Simulation summary

Experimentally, ZnS (phase not stated) has a static permittivity of 8.3 (300 K).
Q: What does HSE06+D3 give for 2H-zinc sulfide?
A: The ε(0) is 8.

As measured, IrSn2 (Fm-3m) has a volume of 21.22 Å³/atom (diffraction).
Task: estimate the rVV10 result for IrSn2 (space group Fm-3m, #225).
Answer: volume 23 Å³/atom

Q: What does DFT-PBEsol give for KEuGeS4 (space group P21, #4)?
A: The magnetic moment is 0.9 Bohr magnetons per atom.

As measured, PtSe2 (P-3m1) has a = 3.724, c = 5.062 Å (trigonal, C6).
Task: estimate the revPBE+D3 result for platinum diselenide (PtSe2) (space group P-3m1, #164).
Answer: lattice constant a 3.759 Å and unit cell dimension c 4.684 Å

Q: What does DFT (LDA) give for rhombohedral perovskite cesium germanium chloride?
A: The volume is 27 Å³/atom.

Experiment gives CrF3 (R-3c) a = 4.986, c = 13.214 Å (time-of-flight neutron powder diffraction).
Q: What does BEEF-vdW give for CrF3 (space group R-3c)?
A: The lattice constant a is 5.088 Å and the unit cell dimension c is 13.446 Å.

Task: estimate the DFT (LDA) result for 2-MnP4 (space group P-1).
Answer: magnetic moment 0.0 Bohr magnetons per atom

Task: estimate the revPBE result for titanium oxybromide (TiOBr) (space group Pmmn, #59).
Answer: formation energy per atom -2.0 eV atom⁻¹